collapsed tetragonal CaFe2As2 (-2.4% biaxial strain in the (110) plane, other dimensions held) was studied in DFT (PBEsol), where its density of states within about 0.2 eV of the Fermi level equals 0.493 states/eV per atom, its energy relative to the unstrained cell equals 15.68 meV/atom and its mean in-plane stress, positive in tension equals -6.933 GPa.
Within DFT (PBE), α-MoSi2 (I4/mmm, #139) (-1.2% uniaxial strain along [001]) is found to have a density of states within about 0.2 eV of the Fermi level of 0.081 states/eV per atom, an energy relative to the unstrained cell of 3.004 meV/atom and a uniaxial stress, positive in tension of -5.795 GPa.
Within PBE+D3(BJ), VW2NbS8 (Pmm2) (+1.6% biaxial strain in the (010) plane) is found to have a lattice constant a of 3.242 Å, a lattice constant b of 11.89 Å, a lattice constant c of 5.608 Å, a density of 5.898 g/cm³, a mean distance to the nearest neighbour of 2.406 Å and a shortest distance from S to its first shell of neighbours of 2.375 Å.
hexagonal HfN (P6_3/mmc, #194) was studied in PET-OMAD-S (machine-learned potential), where its volume equals 11.3 Å³ per atom. Experiment gives HfN (Fm-3m) a volume of 11.53 Å³/atom (diffraction).
tetragonal ZrNbO4 (P-4m2, #115) was studied in DFT (PBE) (remark: doubtful: it includes the strain energy of another functional's geometry), where its formation energy equals -2.85 eV per atom.
Within DFT (PBE), orthorhombic Sb2Fe2P3Cl3 (Pmm2, #25) is found to have a magnetic moment of 0.44 μB per atom.
trigonal ordered Si0.5Sn0.25Ge0.25 (P31m, #157) was studied in DFT (PBEsol), where its lattice constant a equals 7.030 Å, its lattice constant c equals 6.699 Å, its density equals 4.301 g/cm³, its mean distance to the nearest neighbour equals 2.429 Å, its shortest distance from Ge to its first shell of neighbours equals 2.377 Å and its longest distance from Ge to its first shell of neighbours equals 2.649 Å.
Within DFT (PBE), trigonal Al3As2Sb (P3m1, #156) (-4.5% biaxial strain in the (11-20) plane) is found to have a strain normal to the (11-20) plane of 3.244 %.
Within DFT-LDA, monoclinic TiVSiGe (Pm, #6) (-1.6% biaxial strain in the (010) plane) is found to have a volume of 13.6 Å³ per atom.
Within PBE+D3(BJ), PdS2 (P63/mmc) (remark: doubtful) is found to have a density of states within about 0.2 eV of the Fermi level of 0.311 states/eV per atom.
monoclinic Hf2Zr3Ti2N7 (C2/m, #12) (-2% uniaxial strain along [001]) was studied in SevenNet-0 (machine-learned potential), where its energy relative to the unstrained cell equals 4.618 meV/atom and its uniaxial stress, positive in tension equals -6.565 GPa.
Within DFT-LDA, a sheet of InGaSeTe (+2.4% biaxial strain in its plane) (remark: doubtful) is found to have an electron affinity of 4.89 eV.
Within DFT (PBEsol), tetragonal ordered BaTi0.5Zr0.5O3 (P4/mmm, #123) is found to have a formation energy of -3.27 eV per atom.
Within RPBE, cubic FeAl (Pm-3m, #221) (-1% uniaxial strain along [001]) is found to have a magnetic moment of 0.37 μB per atom.
hexagonal TaC (P6_3/mmc, #194) was studied in CHGNet 0.3.0 (machine-learned potential), where its volume equals 13.3 Å³ per atom. Measurements on TaC (Fm-3m) find a volume of 11.04 Å³/atom (diffraction).
trigonal PbSnZnSe3 (P3m1, #156) was studied in DFT-LDA, where its theoretical band gap equals 0.00 eV.